Calculated properties

CrPd12Au3 (space group P4/mmm) by DFT-r2SCAN -> average volume per atom 15.3 Å3/atom
Ni2MnAl (space group I4/mmm) by DFT-r2SCAN -> average volume per atom 12.0 Å3/atom
hexagonal AuYGe (space group P-62m) by DFT-r2SCAN -> average volume per atom 20.4 Å3/atom; vs experiment: AuYGe (P63mc): volume = 20.52 Å³/atom (diffraction)
monoclinic TiMgPm<sub>2</sub>O<sub>6</sub> (space group P2<sub>1</sub>/c) by DFT-r2SCAN -> average volume per atom 11.8 Å3/atom
tetragonal ordered Hf<sub>0.5</sub>Zr<sub>0.5</sub>NiCuAl (space group P-4m2) by DFT-r2SCAN -> average volume per atom 14.3 Å3/atom
orthorhombic Sn<sub>2</sub>Ag<sub>7</sub>Mg<sub>2</sub>Sb (space group Cmmm) by DFT-r2SCAN -> average volume per atom 20.2 Å3/atom
rhombohedral Sc<sub>3</sub>ZnCa<sub>3</sub>S<sub>8</sub> (space group R-3m) by DFT-r2SCAN -> average volume per atom 20.9 Å3/atom
GdY2Cu3In3 (space group Amm2) by DFT-r2SCAN -> average volume per atom 21.1 Å3/atom
monoclinic FeTe<sub>3</sub>O<sub>7</sub>Br (space group P2<sub>1</sub>/c) by r2SCAN+U -> average volume per atom 17.9 Å3/atom
rhombohedral SrTl<sub>3</sub>Cs<sub>3</sub>I<sub>8</sub> (space group R-3m) by r2SCAN+rVV10 -> average volume per atom 51.1 Å3/atom
orthorhombic PdSiSe (space group Pca2<sub>1</sub>) by DFT-r2SCAN -> average volume per atom 17.9 Å3/atom
monoclinic UTl<sub>3</sub>Se<sub>3</sub> (space group P2<sub>1</sub>/m) by r2SCAN+rVV10 -> average volume per atom 32.0 Å3/atom